Benchmark for MnMoO4 (C2/m)

Volume. Calculations give 13.4 Å³/atom with r²SCAN+U. In the lab it is 14.23 Å³/atom (diffraction).

Formation energy. Calculations give -2.04 eV/atom with r²SCAN+U. Experiment gives -284.8 kcal/mol, or -2.058 eV/atom (formation enthalpy, 298 K, solution calorimetry) and -1191.6 kJ/mol, or -2.0584 eV/atom (formation enthalpy, monoclinic, 298 K).

Density. Calculations give 4.44 g/cm³ with r²SCAN+U. Measurements give 4.05 g/cm³, 4.178 g/cm³ (α, from lattice constants) and 4.02 g/cm³ (α).